First-principles data

With PBEsol, we obtain for WTa2 [P-3m1, trigonal] a DOS within ~0.2 eV of EF of 0.943 states/eV per atom, a Fermi-surface average of vF of 4.821 10⁵ m/s, a ħω_p (directional average) of 7.241 eV, a basal-plane Drude plasma energy ħω_p of 7.263 eV, a c-axis unscreened plasma energy of 7.195 eV and a (ρλ)_avg over directions of 6.112 10⁻¹⁶ Ω m².
Calculations on La2Se2S [P-3m1, trigonal] with PBEsol (remark: doubtful: it relaxed to a cell whose proportions differ from the given one's by over 8%; without LO-TO splitting) yield a highest-frequency Γ mode without LO–TO splitting of 183 cm-1.
Calculations on K2O6BrCl [R3m] with PBEsol yield an average electron effective mass of 0.95 m_e.
With r2SCAN, we obtain for Mo3Ag [Pm-3m, cubic] a DOS within ~0.2 eV of EF of 0.553 states/eV per atom, a Fermi-surface average of vF of 6.810 10⁵ m/s, a modulus of rigidity (Hill average) of 91.02 GPa, a Hill-averaged Young's modulus of 241.8 GPa, an elastic constant C11 of 287.3 GPa and an elastic constant C12 of 208.5 GPa.
With PBEsol, we obtain for L12 TiPd3 [Pm-3m, cubic] (in the TiZn3 lattice) a Fermi-surface average of vF of 2.561 10⁵ m/s.
With r2SCAN, we obtain for antiperovskite Sc3InB [Pm-3m, cubic] a volume of 20.5 Å³/atom. When Sc3InB (Pm-3m) is measured, the volume is 18.96 Å³/atom (diffraction).
Calculations on GaAl2As2Sb [I-4m2, tetragonal] with HSE06@PBE yield a calculated energy gap of 1.68 eV.
Calculations on cubic strontium dichloride (under biaxial strain of +2% in the (001) plane) with PBEsol yield a density ρ of 3.112 g/cm³, a mean nearest-neighbour (NN) spacing of 3.018 Å, a minimum first-shell coordination distance d_min of Cl of 3.018 Å, a maximum first-shell Cl–neighbour separation r_max of 3.018 Å and a (001) out-of-plane strain of -1.083 %. Experimentally, unstrained SrCl2 (fluorite, Fm-3m) has a density of 3.052 g/cm³ (300 K, X-ray).
With PBEsol, we obtain for antifluorite dipotassium selenide [Fm-3m, cubic] (under 1 GPa) a volume of 34.6 Å³/atom. Experimentally, K2Se (Fm-3m) at ambient pressure has a volume of 37.69 Å³/atom (diffraction).
With PET-OMAD-S (machine-learned potential), we obtain for tetragonal PbTiO3 [P4mm] (at 10 GPa) (remark: without LO-TO splitting) a highest-frequency Γ mode without LO–TO splitting of 583 cm-1. When PbTiO3 (tetragonal perovskite, P4mm) at ambient pressure is measured, the highest zone-centre phonon is 626.8 cm⁻¹ (ceramic, 300 K, unpolarised Raman).
With PBEsol, we obtain for Rb6TeSe2 [Immm, orthorhombic] (remark: doubtful) a harmonic mean of the directional hole effective masses of 2.326 m_e.
Calculations on AgSn3 [P-3m1, trigonal] (in the AgIn3 lattice) with PBEsol yield a mean nearest-neighbour (NN) spacing of 3.016 Å and a Sn-site bond length averaged over the 12 nearest neighbours of 3.229 Å.
With PET-OMat-S (machine-learned potential), we obtain for rock-salt lead monoselenide (+3.6% [001] uniaxial strain) an elastic strain energy of 10.77 meV atom⁻¹ and a σ (uniaxial, tension positive) of 3.001 GPa.
Calculations on HfNi2Si2 [I4/mmm, tetragonal] with PBEsol (remark: without LO-TO splitting) yield a highest-frequency Γ mode without LO–TO splitting of 522 cm-1.
With PBEsol, we obtain for BaRu2P2 [I4/mmm, tetragonal] a ρλ along the c-axis of 28.21 10⁻¹⁶ Ω m².
With PBEsol, we obtain for griceite (lithium fluoride) a bulk modulus B0 of 74 GPa. In the lab, it shows a bulk modulus of 67.1 GPa (rocksalt, 293 K).
Calculations on w-aluminium nitride (-1.2% [1-100] uniaxial strain) with PBE yield an elastic strain energy of 1.675 meV atom⁻¹ and a σ (uniaxial, tension positive) of -3.763 GPa.
Calculations on SnGeSi4 [I-4m2, tetragonal] with HSE06 yield a calculated energy gap of 0.85 eV.
With PBEsol, we obtain for zinc-blende cadmium(II) telluride [F-43m, cubic] (under biaxial strain of +0.5% in the (001) plane) a harmonic mean of the directional hole effective masses of 0.132 m_e, an elastic strain energy of 0.172 meV atom⁻¹ and an average in-plane stress (σxx + σyy)/2 (tensile > 0) of 0.198 GPa. In the lab, unstrained CdTe (F-43m) shows a hole mass of 0.72 mₑ (of the heavy hole).
Calculations on Ruddlesden-Popper dibarium stannate (under 4.5 GPa) with PBEsol yield a lowest optical phonon frequency at Γ (imaginary shown as negative) of 95.22 cm-1, a lattice thermal conductivity (κxx + κyy + κzz)/3 at room temperature of 5.876 W/(m K), a lattice thermal conductivity perpendicular to the c axis at room temperature of 6.212 W/(m K), a phonon thermal conductivity along the c-axis at room temperature of 5.204 W/(m K) and a directionally averaged lattice thermal conductivity at room temperature without isotope scattering of 5.908 W/(m K).
Calculations on L12 Pt3Sn with PBEsol yield a bulk modulus B0 of 231 GPa.
With PET-OMat-S (machine-learned potential), we obtain for CrB-type niobium monoboride [Cmcm, orthorhombic] (under +2.25% shear between [010] and [001]) an elastic strain energy of 3.070 meV atom⁻¹ and a shearing stress (τ) of 3.798 GPa.
Calculations on L12 TiRh3 with PBEsol yield a bulk modulus B0 of 261 GPa.
Calculations on ceria (ceric oxide) with LDA (remark: doubtful) yield an average electron effective mass of 3.19 m_e.